Formula, Symmetry, Case, Theory, Remark, Calculated band gap [eV], experiment
Nb4RuAlC2, P-6m2, -, HSE06 hybrid DFT, -, 0.00, -
BaTiO3, R-3, -, DFT (PBEsol), -, 3.54, BaTiO3 (P4mm): band gap 3.3 eV (n-type)
TiO2, Pmn21, on the lattice of HfO2, HSE06 hybrid DFT, -, 3.27, unstrained TiO2 (phase not stated): band gap 3.05 eV (at T above 800 K)
Lu2Pb2O7, Fd-3m, lattice fixed to that of Lu2Sn2O7, optB88-vdW, -, 1.40, -
Na2K2SSe, P4mm, -, DD-RSH-CAM, -, 3.25, -
Zn4InGaO7, P6_3/mmc, "under biaxial strain of -3.6% in the (11-20) plane, other dimensions fixed", PBEsol+D3, -, 1.30, "Zn4InGaO7 (amorphous): optical gap 2.85 eV (298 K, nominal target composition, film Zn content differs, Tauc plot)"
Zn3TeN4, I-42m, -, r2SCAN meta-GGA, -, 0.72, -
In2Al2SeTe3, P3m1, -, rVV10, -, 0.27, -
Ba3Y4O9, R-3, -, evGW0@r²SCAN, -, 4.99, "Ba3Y4O9 (R3): band gap 5.59 eV (powder, diffuse reflectance)"
Ba2ZrTiN4, P4mm, +2.4% equibiaxial strain in (001), MN15-L, -, 1.36, -
CdMg4O5, I-4m2, -, GW (G0W0 from HSE06), -, 4.15, -
FrAu3S2, P-3m1, -, DD-RSH-CAM+SOC, -, 3.48, -
In2Ga3As4P, Cm, -, optB86b-vdW, doubtful: the gap is so narrow that the bands may be crossed or inverted, 0.05, -
CdS, P42/mnm, "-3.6% uniaxial strain along [110], other dimensions held", evGW@r²SCAN, -, 2.64, unstrained CdS (phase not stated): band gap 2.4 eV (bulk crystal)
Zr4AlC2As, P-6m2, -, HSE03, -, 0.00, -
CaGa2Te4, Cccm, -, GW (G0W0 from r²SCAN), -, 1.25, -
wurtzite CdTe, P6_3mc, -0.75% equibiaxial strain in (11-20), HSE06 hybrid DFT, -, 1.57, "CdTe (P63mc): band gap 1.47 eV (film, UV-Vis absorption)"
ZnAlBO4, I-4, pressure: 12 GPa, r2SCAN meta-GGA, -, 5.21, -
Lu3GaN, Pm-3m, -, HSE06 hybrid DFT, -, 0.00, -
Ti2W, I4/mmm, -, HISS, -, 0.00, -
ZrPtNi4, F-43m, pressure: 5 GPa, r2SCAN meta-GGA, -, 0.00, -
TiFeCuIn, F-43m, -, DFT (PBEsol), not the ground state, 0.00, -
InGa5NPBi4, Pmm2, lattice fixed to that of InGa5NPSb4, optB88-vdW, -, 0.00, -
SrPd2P2, P4/mmm, -, DFT (PBEsol), -, 0.00, "SrPd2P2 (I4/mmm): band gap 0 eV (a metal, no gap)"
Si5Ge, P2_1, -, HSE06 hybrid DFT, -, 1.58, -
CsTlCu2Br3Cl, P1, -, r²SCAN+D4, -, 2.82, -
WSe3, Im-3, "under biaxial strain of -3% in the (001) plane, other dimensions fixed", HSE06 hybrid DFT, -, 0.00, -
Rb2NaCaF6, Fm-3m, pressure: 9 GPa, HISS, "doubtful: a missing or small moment may come from starting with too little spin, or none", 0.00, -
Ti2Pt2GeSi, R3m, -, r2SCAN meta-GGA, -, 1.10, -
V2Os, P-3m1, -, DFT-LDA, -, 0.00, -
Zr6Ta3Ir2Rh, Cmmm, +2.25% equibiaxial strain in (100), HSE06 hybrid DFT, -, 0.00, -
RbLiHgSe2, I-4m2, -, rev-vdW-DF2, -, 0.60, -